First-principles data

Calculations on Sr5BaO6 (C2/m) with PBEsol (remark: doubtful: two programs disagree under PBEsol) yield a lattice thermal conductivity (κxx + κyy + κzz)/3 at 300 K of 4.176 W m⁻¹ K⁻¹ and a Tr(κL)/3 at 300 K with zero isotopic mass variance of 4.182 W m⁻¹ K⁻¹. With PBEsol, we obtain for tetragonal silver indium selenide (remark: doubtful) a lattice thermal conductivity (κxx + κyy + κzz)/3 at 300 K of 1.397 W m⁻¹ K⁻¹, a κph(300 K) perpendicular to the c axis of 1.433 W m⁻¹ K⁻¹ and a Tr(κL)/3 at 300 K with zero isotopic mass variance of 1.401 W m⁻¹ K⁻¹. Measurements on it find a thermal conductivity of 3 W/(m K) (chalcopyrite, 300 K). With PET-OMAD-S (machine-learned potential), we obtain for Cd₈Se₃Te₅ (P3m1, No. 156) a lattice thermal conductivity (κxx + κyy + κzz)/3 at 300 K of 3.292 W m⁻¹ K⁻¹, a κph(300 K) perpendicular to the c axis of 3.382 W m⁻¹ K⁻¹, a c-axis phonon thermal conductivity κph at T = 300 K of 3.113 W m⁻¹ K⁻¹ and a Tr(κL)/3 at 300 K with zero isotopic mass variance of 3.330 W m⁻¹ K⁻¹. With PET-OMAD-S (machine-learned potential), we obtain for lithium barium arsenide (Li₄BaAs₂) (R3̄m, No. 166) (remark: doubtful) a lattice thermal conductivity (κxx + κyy + κzz)/3 at 300 K of 2.612 W m⁻¹ K⁻¹, a κph(300 K) perpendicular to the c axis of 2.849 W m⁻¹ K⁻¹, a c-axis phonon thermal conductivity κph at T = 300 K of 2.139 W m⁻¹ K⁻¹ and a Tr(κL)/3 at 300 K with zero isotopic mass variance of 2.635 W m⁻¹ K⁻¹. Calculations on the Ru-Ga compound RuGa₂ (Fddd, No. 70) (-1% (100) biaxial strain) with PET-OMAD-S (machine-learned potential) yield a lattice thermal conductivity (κxx + κyy + κzz)/3 at 300 K of 7.205 W m⁻¹ K⁻¹ and a Tr(κL)/3 at 300 K with zero isotopic mass variance of 7.370 W m⁻¹ K⁻¹. Experimentally, unstrained RuGa2 (Fddd) has a thermal conductivity of 7 W/(m K) (polycrystal, 95% dense, 295 K, laser flash). Calculations on Zn₆S₅Se (C222, No. 21) with PET-OMat-S+D3(BJ) (machine-learned potential) yield a lattice thermal conductivity (κxx + κyy + κzz)/3 at 300 K of 19.70 W m⁻¹ K⁻¹ and a Tr(κL)/3 at 300 K with zero isotopic mass variance of 21.23 W m⁻¹ K⁻¹. With PET-MAD-S 1.6 (machine-learned potential), we obtain for SiGe (Pmma) a lattice thermal conductivity (κxx + κyy + κzz)/3 at 300 K of 59.59 W m⁻¹ K⁻¹ and a Tr(κL)/3 at 300 K with zero isotopic mass variance of 68.48 W m⁻¹ K⁻¹. With PET-MAD-S 1.6 (machine-learned potential), we obtain for hexagonal zinc sulfide a lattice thermal conductivity (κxx + κyy + κzz)/3 at 300 K of 40.26 W m⁻¹ K⁻¹, a κph(300 K) perpendicular to the c axis of 40.67 W m⁻¹ K⁻¹, a c-axis phonon thermal conductivity κph at T = 300 K of 39.43 W m⁻¹ K⁻¹ and a Tr(κL)/3 at 300 K with zero isotopic mass variance of 45.23 W m⁻¹ K⁻¹. When ZnS (phase not stated) is measured, the thermal conductivity is 26.5 W/(m K) (273 K) and the thermal conductivity is 27 W/(m K) (grade ZnS(m)). When ZnS (wurtzite, P63mc) is measured, the thermal conductivity is 27 W/(m K) (in the basal plane). With PET-OMat-S (machine-learned potential), we obtain for KYO2 (P63/mmc) a lattice thermal conductivity (κxx + κyy + κzz)/3 at 300 K of 6.967 W m⁻¹ K⁻¹, a κph(300 K) perpendicular to the c axis of 8.715 W m⁻¹ K⁻¹, a c-axis phonon thermal conductivity κph at T = 300 K of 3.471 W m⁻¹ K⁻¹ and a Tr(κL)/3 at 300 K with zero isotopic mass variance of 7.011 W m⁻¹ K⁻¹. With r²SCAN, we obtain for mercury magnesium sulfide (Hg₄MgS₅) (R3m, No. 160) (remark: doubtful) a lattice thermal conductivity (κxx + κyy + κzz)/3 at 300 K of 1.248 W m⁻¹ K⁻¹, a c-axis phonon thermal conductivity κph at T = 300 K of 0.531 W m⁻¹ K⁻¹ and a Tr(κL)/3 at 300 K with zero isotopic mass variance of 1.265 W m⁻¹ K⁻¹. Calculations on gallium aluminum phosphide (GaAl₅P₆) (P4̄m2, No. 115) (under an applied pressure of 4 GPa) with r²SCAN yield a lattice thermal conductivity (κxx + κyy + κzz)/3 at 300 K of 54.72 W m⁻¹ K⁻¹, a κph(300 K) perpendicular to the c axis of 62.21 W m⁻¹ K⁻¹, a c-axis phonon thermal conductivity κph at T = 300 K of 39.73 W m⁻¹ K⁻¹ and a Tr(κL)/3 at 300 K with zero isotopic mass variance of 55.46 W m⁻¹ K⁻¹. Calculations on scandium indium aluminum nitride (Sc₂In₂AlN₅) (R3m, No. 160) with r²SCAN (remark: doubtful) yield a lattice thermal conductivity (κxx + κyy + κzz)/3 at 300 K of 6.444 W m⁻¹ K⁻¹, a c-axis phonon thermal conductivity κph at T = 300 K of 4.926 W m⁻¹ K⁻¹ and a Tr(κL)/3 at 300 K with zero isotopic mass variance of 6.450 W m⁻¹ K⁻¹.